Calculated properties

InNaO in P4/mmm / PBE / length of lattice vector a 3.417 Å / c-axis length 4.511 Å / crystallographic density Dx 4.848 g/cm3 / average distance from each atom to its closest neighbor 2.309 Å / minimum first-shell distance around O 2.256 Å / first-shell O bond distance (max.) 2.416 Å
WSSe in P-3m1, no. 164, ε_biax = +1.5% in the (0001) plane / PBE+D3(BJ) / calculated energy gap 0.72 eV [measured: WSSe (P3m1): optical gap = 1.9 eV (film, 1 layer, 0 K, photoluminescence)]
C15 ZrFe₂, under uniaxial strain of -2.25% in the [110] direction, other dimensions fixed / PBE / calculated energy gap 0.00 eV
KRbCd₂O₃ in R-3m, no. 166 / PBE / V/N 29.9 Å3/atom
SnSi₂Ge₃ in P3m1, no. 156, ε_biax = -0.8% in the (11-20) plane / PBE / strain energy Es 1.523 meV atom⁻¹ / average of the two in-plane principal stresses (tension taken as positive) -1.151 GPa
MnRu₃ in P6₃/mmc, no. 194 / PBEsol / V/N 12.6 Å3/atom
Cs₂PbHgBr₆ in P4/mmm, no. 123 / PET-OMat-S (machine-learned potential) / single-crystal elastic constant C44 5.60 GPa / Poisson's ratio (Voigt–Reuss–Hill average) 0.317 / polycrystalline P-wave velocity 2.516 km/s / shear sound speed (polycrystalline) 1.303 km/s / ΘD (elastic) 126.9 K
In5Sn in R32 / PW91 / D(E) averaged from about 0.2 eV below to about 0.2 eV above EF 0.476 states/eV per atom
CuAlC₂O₆ in R-3, no. 148, ε_biax = +1.5% in the (0001) plane / GW (G₀W₀@PBE) / calculated energy gap 3.38 eV
wurtzite GaP in P63mc, +2% biaxial strain in the (0001) plane / PBE (remark: doubtful) / εs 13.0 [measured: unstrained GaP (zincblende, F-43m): static permittivity = 11.1 (298 K)]
TaNbCo6 in P4/mmm, +1.5% uniaxial strain along [001] / SevenNet-0 (machine-learned potential) / strain energy Es 0.977 meV atom⁻¹ / σ_uniaxial (tensile > 0) 1.734 GPa
NaSr₂O₆Br in Fm-3m, no. 225, lattice fixed to that of NaSr₂O₆I / HSE06@PBE / calculated energy gap 2.61 eV
NbMoCo₆ in P-6m2, no. 187, uniaxial [11-20] strain of -3.6% / PET-OMat-S (machine-learned potential) / V/N 11.6 Å3/atom
SnGeSe₂, 2D form / PBEsol / in-plane ⟨Y2D⟩ 38.17 N/m
RbCoAsO₄ in Pna2₁, no. 33 / PBE+U / V/N 17.6 Å3/atom
Ru4Pt in P-3m1, -3% biaxial strain in the (0001) plane / PBE / D(E) averaged from about 0.2 eV below to about 0.2 eV above EF 0.872 states/eV per atom / strain energy Es 52.21 meV atom⁻¹ / average of the two in-plane principal stresses (tension taken as positive) -21.55 GPa